First-principles data

crystal, symmetry, case, method, remark, result, measured
VTaNb2C4 (vanadium tantalum niobium carbide), I-4m2, -, PBEsol, -, frequency of the lowest Γ-point optical mode (negative values denote imaginary frequencies) 180.3 cm⁻¹, -
rocksalt LiF, -, at 10 GPa, PET-OMAD-S (machine-learned potential), -, G_VRH 75.04 GPa; Young's modulus (Voigt–Reuss–Hill average) 184.2 GPa; c11 213.0 GPa; c12 62.53 GPa; c44 74.90 GPa; Hill-averaged Poisson ratio 0.228, "LiF (Fm-3m) at ambient pressure: shear modulus 49 GPa, Young's modulus 113 GPa (polycrystal, 298 K), C11 117.7 GPa (single crystal, 298 K), C12 42 GPa (300 K), Poisson's ratio 0.225; LiF (NaCl structure, Fm-3m) at ambient pressure: C44 63.5 GPa (single crystal, 298 K, adiabatic, ultrasonic)"
Ta, Im-3m, at 4 GPa, PBEsol, -, length of lattice vector a 3.262 angstrom; mass per unit volume 17.31 g/cc; average distance from each atom to its closest neighbor 2.825 angstrom; min. Ta–1NN distance 2.825 angstrom; longest Ta bond length in the first coordination shell 2.825 angstrom; volume strain εV -1.867 %, "Ta (bcc, Im-3m) at ambient pressure: a = 3.31 Å; Ta (cubic, Im-3m) at ambient pressure: density 16.6 g/cm³"
rock-salt ZrC, Fm-3m, -, r2SCAN, -, resistivity ρ at 300 K 18.1 micro-ohm cm, resistivity 63.4 μΩ cm (fcc)
NaSbN2, R-3m, -, PBEsol, without LO-TO splitting, top zone-centre optical mode 572 cm⁻¹, -
Zr2VCN2, P-3m1, -, SevenNet-0 (machine-learned potential), -, c44 52.56 GPa; Hill-averaged Poisson ratio 0.407; isotropic aggregate VP 7.194 km s⁻¹; polycrystalline shear wave velocity 2.846 km s⁻¹; Debye temperature from elastic constants 426.2 K, -
TiSi2 (titanium silicide), Fm-3m, -, LDA, -, mean density of states in a window of roughly ±0.2 eV centred on EF 1.073 states/eV per atom; average vF 3.654 10⁵ m/s; relative total energy (Fddd phase taken as zero) 751.7 meV per atom, -
epsilon-HfH2, I4/mmm, +1.6% biaxial strain in the (001) plane, PET-MAD-S 1.6 (machine-learned potential), doubtful: it relaxed to a cell whose proportions differ from the given one's by over 8%, cell volume per atom 8.8 Å³/atom, unstrained HfH2 (I4/mmm): volume 8.77 Å³/atom (diffraction)
TiP-type ZrAs, P63/mmc, +2% biaxial strain in the (0001) plane, PBEsol, -, mean density of states in a window of roughly ±0.2 eV centred on EF 0.331 states/eV per atom; ΔE vs. the undeformed cell 8.811 meV per atom; half-trace of the in-plane stress tensor (compression negative) 3.461 GPa, -
TaV3 intermetallic, Fm-3m, -, PBEsol, -, formation energy 0.05 eV per atom, -
fcc Cu, -, +1.5% biaxial strain in the (001) plane, RPBE, -, mean density of states in a window of roughly ±0.2 eV centred on EF 0.300 states/eV per atom; average vF 11.15 10⁵ m/s; free-carrier plasma energy averaged over all directions 8.930 eV; ωp (basal plane) 8.942 eV; unscreened plasma frequency along c 8.905 eV; orientation-averaged ρλ product 6.964 10⁻¹⁶ Ω m², "unstrained Cu (Fm-3m): plasma energy 9.3 eV (bulk), plasma energy 9 eV (approximate, Drude plasma energy), plasma energy 9.3 eV (bulk, Drude parameter)"
MgGeN2, R3m, -0.75% biaxial strain in the (0001) plane, PET-MAD-S 1.6 (machine-learned potential), -, ΔE vs. the undeformed cell 1.341 meV per atom; half-trace of the in-plane stress tensor (compression negative) -2.519 GPa, -
zinc-blende GaAs, F-43m, +1.5% shear strain between [110] and [001], PBEsol, without LO-TO splitting, top zone-centre optical mode 270 cm⁻¹, unstrained GaAs (F-43m): highest zone-centre phonon 269 cm⁻¹ (far-infrared ellipsometry)
ordered ZnSe0.25S0.75, P-43m, -, PBEsol, -, B0 75 GPa, -
delta′-NbN, -, "+2% biaxial strain in the (0001) plane, other dimensions held", r2SCAN, -, frequency of the lowest Γ-point optical mode (negative values denote imaginary frequencies) 151.5 cm⁻¹; phonon-limited basal-plane resistivity at 300 K 22.35 micro-ohm cm; phonon-limited electrical resistivity ρc at 300 K 17.61 micro-ohm cm; total EPC strength λ 0.210; electron mean free path λ (300 K) 13.03 nm, "unstrained NbN (Fm-3m): electron–phonon coupling constant 0.906 (by McMillan's formula); unstrained NbN (cubic, Fm-3m): resistivity 58 μΩ cm; unstrained NbN (phase not stated): resistivity 78 μΩ cm"
tetragonal Pt2Si, -, -, PBEsol, -, mean density of states in a window of roughly ±0.2 eV centred on EF 0.248 states/eV per atom; average vF 10.52 10⁵ m/s; free-carrier plasma energy averaged over all directions 7.263 eV; ωp (basal plane) 6.079 eV; unscreened plasma frequency along c 9.185 eV; orientation-averaged ρλ product 10.75 10⁻¹⁶ Ω m², -
ZrSiC2, R3m, -, LDA, -, average electron effective mass 0.48 mₑ, -
KTaS3, Pm-3m, -, PET-MAD-S 1.6 (machine-learned potential), -, isotropic aggregate VP 5.724 km s⁻¹; polycrystalline shear wave velocity 3.159 km s⁻¹; Debye temperature from elastic constants 370.3 K, -
BeWO4 (beryllium tungsten oxide), F-43m, -, PET-OMat-S+D3(BJ) (machine-learned potential), without LO-TO splitting, top zone-centre optical mode 1050 cm⁻¹, -
rhombohedral NaN3, -, -, PET-OMAD-S (machine-learned potential), -, formation energy -0.20 eV per atom, formation enthalpy 5.186 kcal/mol
In2AlN3 (indium aluminum nitride), Imm2, -, PBEsol, -, cell volume per atom 13.6 Å³/atom, -
MoWC2, R-3m, -, SCAN, doubtful: it includes the strain energy of another functional's geometry, formation energy 0.28 eV per atom, -
MgAg2In, Fm-3m, -, vdW-DF-C09, -, cell volume per atom 18.5 Å³/atom, -
rocksalt NaCl, -, -, PBEsol, -, isotropic aggregate VP 4.581 km s⁻¹; polycrystalline shear wave velocity 2.631 km s⁻¹; Debye temperature from elastic constants 310.1 K, "longitudinal speed of sound 4.536 km/s (295 K, Voigt-Reuss-Hill average of measured elastic constants), transverse speed of sound 2.63 km/s (halite, isotropic polycrystal average), Debye temperature 281 K (298 K, calorimetric, room temperature fit)"